DFT results

hexagonal SnSiC2 (P63mc, No. 186), -1.6% (0001) biaxial strain by PET-OMAD-S+D3(BJ) (machine-learned potential) => lowest Γ-point phonon frequency excluding acoustic modes (imaginary reported as negative) 78.60 1/cm
Chevrel phase Mo6CaS8, +1.6% strain along [0001], no Poisson relaxation by revTPSS => calculated electronic band gap 0.00 eV [experiment: unstrained Mo6CaS8 (Chevrel phase, R-3): band gap = 0 eV (a metal, no gap)]
TaSi3C2Ge2 (P3m1), at 12 GPa by PBE => lattice parameter along the a axis 2.945 Å, cell parameter along the c axis 14.74 Å, ρ 6.516 g/cm^3, mean nearest-neighbor separation 2.098 Å, average distance from the Ta site to its first coordination shell 2.084 Å
trigonal TiPBr (P3m1, No. 156), -0.5% (0001) biaxial strain by r²SCAN => calculated electronic band gap 1.30 eV
tetragonal Sr2CdInBi4 (I-4m2, No. 119) by LDA => mean atomic volume 29.1 Å^3/atom
tetragonal Al2AsSb (P-4m2, No. 115) by HSE06 => calculated smallest direct gap 1.425 eV
rhombohedral GaB4N5 (R3m, No. 160) by LDA (remark: doubtful: it includes the strain energy of another functional's geometry) => ΔE_f -1.18 eV atom⁻¹
NiAs-type titanium monosulfide, -1.5% uniaxial strain parallel to [11-20] by PBE => mean atomic volume 14.8 Å^3/atom [experiment: unstrained TiS (P63/mmc): volume = 15.18 Å³/atom (diffraction)]